Calculated properties

crystal	symmetry	system	functional	volume [Å³/atom]	measured
gamma-AlTi	-	-	r2SCAN+SOC	16.1	-
Zn3CdO4	Pmmm	-	HSE06	10.6	-
defect chalcopyrite Ga2HgS4	I-4, No. 82	-	PBEsol+D3	21.7	volume = 22.21 Å³/atom (diffraction)
tetragonal AlIn4P4As	I-4m2, No. 119	under an applied pressure of 1 GPa	r²SCAN	24.8	-
Ba2GeTe2F2	P-4m2	-	HSE06	29.4	-
rhombohedral CaSb2TiO6	R3, No. 146	-	GGA-PBEsol	14.4	-
rhombohedral BiTaNa2O6	R3, No. 146	under an applied pressure of 2 GPa	GGA-PBEsol	12.3	-
rhombohedral Sn5SSe3Te	R3m, No. 160	+0.75% axial strain in the [0001] direction	r²SCAN	28.3	-